Computed values

| Compound | Space group | System | lab value | Method | Remark | Result |
|---|---|---|---|---|---|---|
| ZrO2 | R-3m | - | ZrO2 (monoclinic, P21/c): smallest direct gap = 5.3 eV (electron energy loss spectroscopy) | vdW-DF-cx | - | computed smallest direct gap 4.114 eV |
| antiperovskite Sr3SnO | Pm-3m | -1.2% biaxial strain in the (001) plane | - | N12 | - | volume 26.1 Å³ per atom |
| Sr2CdBi2 | Cmc21 | - | - | r²SCAN | - | volume 35.8 Å³ per atom |
| CdMgSSe | Pm | - | - | r²SCAN | - | mean distance from Mg to its 4 nearest neighbours 2.520 Å |
| RbY2TlSe4 | P-6m2 | - | - | r²SCAN | - | formation energy -1.83 eV per atom |
| TiSnS2Se2 | Pm | at 6 GPa | - | rVV10 | - | volume 20.9 Å³ per atom |
| W8Al3C | P422 | - | - | r²SCAN | - | density of states within about 0.4 eV of the Fermi level 0.567 states/eV per atom |
| BaY2Se3 | P-3m1 | on the lattice of BaLa2Se3 | - | r²SCAN | without LO-TO splitting | highest zone-center phonon 160 cm⁻¹ |
| Ga3SbS3 | Cm | - | - | HSE | - | volume 25.5 Å³ per atom |
| Rb5KO2Te | P4/mmm | - | - | r²SCAN | - | formation energy -1.09 eV per atom |
| Pd4Ag | C2/m | - | - | BLYP | - | density of states within about 0.4 eV of the Fermi level 1.450 states/eV per atom |
| BiTe | Fm-3m | - | a = 6.47 Å (halite, 298 K); BiTe (tsumoite, P-3m1): density = 8.23 g/cm³ (calculated from X-ray cell) | r²SCAN | - | density 8.260 g/cm³; mean distance to the nearest neighbour 3.234 Å; lattice constant a 6.468 Å; mean distance from the Bi site to its 6 nearest neighbours 3.234 Å |
| MnCo2Sn | P4/mmm | - | MnCo2Sn (Fm-3m): saturation moment per atom = 1.27 μB | GGA-PBEsol | - | magnetic moment 1.25 μB per atom |
| MgCu4P2 | P42/mnm | -1.6% biaxial strain in the (001) plane | - | HSE03 | - | volume 13.7 Å³ per atom |
| K4Au4Se3S | Pm | - | - | GGA-PBEsol | - | mean electronic relative permittivity 4.563; long-wavelength refractive index (mean over directions) 2.136 |
| AcSCl | F-43m | +1% biaxial strain in the (111) plane | - | r²SCAN | - | lowest optical phonon at the zone centre (negative if imaginary) 146.3 cm⁻¹; mean electronic relative permittivity 4.310; long-wavelength refractive index (mean over directions) 2.076; birefringence (extraordinary less ordinary index) 0.001 |
| ZrSnS4 | P-3m1 | 1 + 1 superlattice | - | PET-OMat-S+D3(BJ) (machine-learned potential) | - | mean lattice thermal conductivity at 300 K 9.080 W/(m K); lattice thermal conductivity across the c axis at 300 K 12.86 W/(m K); lattice thermal conductivity along the c axis at 300 K 1.518 W/(m K); mean lattice thermal conductivity at 300 K with a single isotope of each element 9.297 W/(m K) |
| WMo2Al | P42/mmc | - | - | r2SCAN+SOC | - | formation energy -0.19 eV per atom |
| MgCd2Te3 | Cmc21 | -2.25% uniaxial strain along [001], other dimensions held | - | HSE | - | computed band gap 2.22 eV |
| Mg3Rh3In | R-3m | - | - | GGA-PBEsol | - | volume 17.0 Å³ per atom |
| Ga2AlBAs4 | P3m1 | - | - | GGA-PBEsol | - | volume 20.4 Å³ per atom |
| Ga2S3 | Imm2 | - | Ga2S3 (Cc): volume = 21.34 Å³/atom (294 K, diffraction) | MACE-MPA-0 (machine-learned potential) | - | volume 23.0 Å³ per atom |
| ZrZn2Ga | I4/mmm | - | - | r2SCAN+SOC | - | formation energy -0.24 eV per atom |
| TlSnBr3 | R-3 | on the lattice of TlSnCl3 | - | LDA | - | lowest optical phonon at the zone centre (negative if imaginary) 35.37 cm⁻¹ |